{"formula": "ordered Ga0.4Al0.6As", "sg": "No. 160", "xc": "r2SCAN+D3(BJ)", "formation energy [eV/atom]": -0.54}
{"formula": "Li2Al4PtNi", "sg": "No. 166", "xc": "PET-OMat-S (machine-learned potential)", "formation energy [eV/atom]": -0.65}
{"formula": "Ni6GeO8", "sg": "No. 186", "xc": "PBE+U", "formation energy [eV/atom]": -0.94}
{"formula": "ordered Mg0.375Cd0.375Zn0.25S", "sg": "No. 12", "xc": "MACE-MPA-0+D3(BJ) (machine-learned potential)", "formation energy [eV/atom]": -0.97}
{"formula": "TiPt2S3Se3", "sg": "No. 156", "xc": "PBEsol", "remark": "doubtful: it includes the strain energy of another functional's geometry", "formation energy [eV/atom]": -0.64}
{"formula": "KNa4CuSb2", "sg": "No. 166", "xc": "SevenNet-0+D3(BJ) (machine-learned potential)", "formation energy [eV/atom]": -0.36}
{"formula": "V2Ti2CN", "sg": "No. 6", "xc": "PBE", "formation energy [eV/atom]": -0.88}
{"formula": "KNbO3", "sg": "Pm-3m", "xc": "vdW-DF-C09", "remark": "doubtful: it includes the strain energy of another functional's geometry", "formation energy [eV/atom]": -2.84, "experiment": "KNbO3 (orthorhombic perovskite, Amm2): formation enthalpy = -2.769 eV/atom (powder, 298 K, oxide melt solution calorimetry with thermochemical cycle)"}
{"formula": "HfSSe", "sg": "No. 156", "xc": "LDA", "remark": "doubtful: it includes the strain energy of another functional's geometry", "formation energy [eV/atom]": -1.52}
{"formula": "Fe2Ni", "sg": "No. 227", "xc": "PBEsol", "formation energy [eV/atom]": 0.18}
{"formula": "sodium metaantimonate", "sg": "No. 127", "xc": "MACE-MPA-0+D3(BJ) (machine-learned potential)", "formation energy [eV/atom]": -1.80}
{"formula": "W3NbS8", "sg": "No. 187", "xc": "rev-vdW-DF2", "remark": "doubtful: it includes the strain energy of another functional's geometry", "formation energy [eV/atom]": -1.00}
{"formula": "CNTS", "sg": "No. 42", "xc": "PBEsol", "formation energy [eV/atom]": -0.36}
{"formula": "ZrNbSi2", "sg": "No. 26", "xc": "revTPSS", "remark": "doubtful: it includes the strain energy of another functional's geometry", "formation energy [eV/atom]": -0.86}
{"formula": "NbWS4", "sg": "No. 187", "xc": "PET-OMat-S (machine-learned potential)", "remark": "doubtful: it includes the strain energy of another functional's geometry", "formation energy [eV/atom]": -0.89}
{"formula": "Mn2HgSn", "sg": "Pmmm", "xc": "PBEsol", "remark": "not the ground state; doubtful: it includes the strain energy of another functional's geometry", "formation energy [eV/atom]": 0.30}
{"formula": "FeCoB", "sg": "No. 69", "xc": "revPBE", "remark": "doubtful: it includes the strain energy of another functional's geometry", "formation energy [eV/atom]": -0.26}
{"formula": "HfCrN2", "sg": "P-3m1", "xc": "PBE", "formation energy [eV/atom]": -0.87}
{"formula": "Al3PAs2", "sg": "No. 21", "xc": "PET-OMat-S (machine-learned potential)", "formation energy [eV/atom]": -0.53}
{"formula": "InGa4Sb5", "sg": "Cm", "xc": "r²SCAN", "formation energy [eV/atom]": -0.22}
{"formula": "PtIrGeSi", "sg": "No. 6", "xc": "r²SCAN", "remark": "doubtful: it includes the strain energy of another functional's geometry", "formation energy [eV/atom]": -0.61}
{"formula": "LiRu2CuO6", "sg": "R32", "xc": "PBE", "formation energy [eV/atom]": -1.04}
{"formula": "Sr2RuSnO6", "sg": "I4/m", "xc": "PBE", "formation energy [eV/atom]": -1.96}
{"formula": "TbNi9Si2", "sg": "No. 141", "xc": "PBE", "formation energy [eV/atom]": -0.48}
{"formula": "ordered Ru3Ge0.5Si0.5", "sg": "No. 166", "xc": "PBEsol", "formation energy [eV/atom]": 0.06}
{"formula": "CdCuO2", "sg": "No. 115", "xc": "r²SCAN", "remark": "doubtful: it includes the strain energy of another functional's geometry", "formation energy [eV/atom]": -0.92}
{"formula": "TaV2 Laves phase", "sg": "No. 227", "xc": "PET-OMAD-S (machine-learned potential)", "formation energy [eV/atom]": -0.09}
{"formula": "ditantalum silicide", "sg": "No. 140", "xc": "PBEsol", "remark": "doubtful: it includes the strain energy of another functional's geometry", "formation energy [eV/atom]": -0.59, "experiment": "formation enthalpy = -127 kJ/mol (298 K)"}
{"formula": "GeSiN2O", "sg": "No. 9", "xc": "PBE", "formation energy [eV/atom]": -1.09}
{"formula": "TaCu5", "sg": "No. 167", "xc": "r²SCAN", "formation energy [eV/atom]": 0.17}
{"formula": "Bi8Se9", "sg": "R-3m", "xc": "SevenNet-l3i5+D3(BJ) (machine-learned potential)", "formation energy [eV/atom]": -0.36, "experiment": "formation enthalpy = -500 kJ/mol (powder, 298 K, EMF of concentration cells)"}
{"formula": "ScBiAl2O6", "sg": "No. 123", "xc": "PBEsol", "formation energy [eV/atom]": -2.56}